Experimentally, SrRu2O6 (P-31m) has a highest zone-centre phonon of 632.5 cm⁻¹ (layered hexagonal, Ru honeycomb, powder, 300 K, polarized Raman). According to DFT-r2SCAN, SrRu₂O₆ (P-31m) (remark: without LO-TO splitting) has an ω_max(Γ) of 668 cm⁻¹. At the DFT-HSE06 level, SrPt₃Ga₄ (P4/mmm) (remark: without LO-TO splitting) shows an ω_max(Γ) of 198 cm⁻¹. According to DFT-HSE06, ordered Ta₀.₅Nb₀.₅Ru₃ (P4/mmm) (remark: without LO-TO splitting) has an ω_max(Γ) of 216 cm⁻¹. At the PET-OMAD-S (machine-learned potential) level, CaAsN (P21/m) (remark: without LO-TO splitting) shows an ω_max(Γ) of 746 cm⁻¹. According to DFT-r2SCAN, Cr₃N₂ (R-3m) (lattice fixed to that of Mo₃N₂) (remark: without LO-TO splitting) has an ω_max(Γ) of 470 cm⁻¹. According to DFT-HSE06, HfNi (P4/nmm) (remark: without LO-TO splitting) has an ω_max(Γ) of 176 cm⁻¹. According to DFT-r2SCAN, TiSiC₂ (R3m) (remark: without LO-TO splitting) has an ω_max(Γ) of 768 cm⁻¹. According to DFT-HSE06, ordered GaP₀.₂As₀.₈ (I-4m2) (-0.8% isotropic strain within the (001) plane) (remark: without LO-TO splitting) has an ω_max(Γ) of 366 cm⁻¹. According to DFT-PBEsol, HgTl₂PbCl₄ (C2/m) (-2% isotropic strain within the (100) plane) (remark: without LO-TO splitting) has an ω_max(Γ) of 202 cm⁻¹. At the DFT-PBEsol level, Sr₂SeH₂ (I4/mmm) (+2.25% shear deformation between [110] and [001]) (remark: without LO-TO splitting) shows an ω_max(Γ) of 929 cm⁻¹. At the DFT-r2SCAN level, LuCuSnS₃ (P2₁/m) (remark: without LO-TO splitting) shows an ω_max(Γ) of 307 cm⁻¹. According to DFT (LDA), CdGe₃C₂ (P3m1) (P = 5 GPa) (remark: without LO-TO splitting) has an ω_max(Γ) of 762 cm⁻¹.